First-principles data

Formula & Space group & Case & expt. & Theory & Computed energy band gap [eV] \\
\hline
S2Se2SnZr & - & 2D sheet, cell parameters taken from SnPtS2Se2 & - & HSE03 & 0.19 \\
Al2AsN & Cm & biaxial ε∥ = +1%, (010) plane & - & PBEsol & 0.00 \\
Ge4SSe2Te & Pm & biaxial ε∥ = -1.5%, (001) plane & - & rVV10 & 0.53 \\
ReSTe & R3m & - & - & revTPSS & 0.00 \\
GaO10Sb4V & Cm & - & - & r²SCANh & 3.06 \\
Ge8SSe4Te3 & Pm & - & - & r2SCAN & 0.53 \\
BrI2PbRb & Pmmm & - & - & revTPSS & 2.34 \\
C4PtSnTa4 & P3m1 & - & - & PBEsol & 0.00 \\
lead dichloride & - & 2D sheet, uniaxial ε = +1% along the shortest lattice translation & - & HSE06 & 4.01 \\
Sc2Ge3Se6 & R3m & - & - & PBEsol & 0.00 \\
SrSnO3 & P63/mmc & - & SrSnO3 (Pnma): band gap = 3.9 eV (powder, 295 K, UV-Vis-NIR reflectance) & HSE03 & 3.46 \\
Hf3Zr3N4O6 & Cm & +1.5% shear strain between [001] and [100] & - & PBEsol & 2.68 \\
AlBiRh4Zr2 & R-3m & - & - & TPSS & 0.00 \\
Ge2Sc2Te5 & P3m1 & - & - & r2SCAN & 0.00 \\
In4SSe3 & P3m1 & - & - & PBE & 0.42 \\
Al3N4Sc & Pm-3m & under an applied pressure of 8 GPa & - & PBE0 & 4.11 \\